CsP2N3F2 [#157]
functional: DFT (r2SCAN)
density: 3.60 g/cm³
cohesive energy: 4.47 eV/atom

BeB2H2 [P-3m1]
functional: DFT (PBE)
energy of formation: 0.45 eV/atom

B3O4F [P21]
functional: DFT (r2SCAN)
energy above competing phases: 16 meV/atom

BiPd4Te3 [#187]
functional: DFT (r2SCAN)
volume: 22.0 Å³/atom

RbBF4 [I-4]
functional: r2SCAN+rVV10
volume: 14.0 Å³/atom
experiment: RbBF4 (Pnma): volume 15.61 Å³/atom (diffraction)

NpPuAs3Te [#11]
functional: DFT (r2SCAN)
remark: the magnetic order is undecided
net moment: 0.81 μB/atom

CaPt(CN)2 [#63]
functional: DFT (PBE)
energy of formation: -0.36 eV/atom

CoO(OH) [#29]
functional: DFT (r2SCAN)
volume: 6.8 Å³/atom
experiment: CoO(OH) (P63/mmc): volume 7.77 Å³/atom (diffraction)

Li2Ni3F12 [#3]
functional: DFT (r2SCAN)
net moment: 0.00 μB/atom

YPdTl [#189]
functional: DFT (r2SCAN)
shear modulus: 31.2 GPa
Young's modulus: 84 GPa

Cs2Tl7F9 [P3]
functional: DFT (r2SCAN)
density: 7.24 g/cm³
energy above competing phases: 40 meV/atom
cohesive energy: 3.39 eV/atom

V2O5 [#63]
functional: DD-r2SCANH
excess of the least direct gap over the band gap by DD-r2SCANH: 0.03 eV